PBEsol gives BeHg4Se3S2 in Imm2, No. 44 (remark: without LO-TO splitting) a maximum zone-center phonon frequency (no LO-TO splitting) of 454 cm⁻¹.
vdW-DF-cx gives Co7Au2 in P-31m, No. 162 (remark: doubtful: it includes the strain energy of another functional's geometry) a formation energy per atom of 0.2 eV per atom.
TPSS predicts that CSe2 in P63/mmc (remark: doubtful: it includes the strain energy of another functional's geometry) has a formation energy per atom of 1.5 eV per atom.
rev-vdW-DF2 predicts that SrTiO3 in P4mm, No. 99 has a computed bandgap energy of 1.8 eV. As measured, SrTiO3 (Pm-3m) has a band gap of 3.2 eV (powder, photoelectrochemical photocurrent spectrum).
HSE06+BSE predicts that ilmenite-type ZnTiO3 has a binding energy of the lowest zero-momentum exciton of 0.415 eV, a first bright exciton energy E_X of 4.463 eV and a RI at 589 nm (incl. excitons) of 2.395.
HSE06+BSE predicts that C6H4BrNO2 in P1, No. 1 (at 2 GPa) has a binding energy of the lowest zero-momentum exciton of 2.289 eV and a first bright exciton energy E_X of 2.946 eV.
HSE06 predicts that WO3 in Pbcn, No. 60 (+3.6% uniaxial strain along [001]) has a volume of 14 A^3/atom. Measurements on unstrained WO3 (P21/c) find a volume of 13.22 Å³/atom (diffraction).
HSE06 gives Al3NiRu in P3m1, No. 156 a computed bandgap energy of 0.0 eV.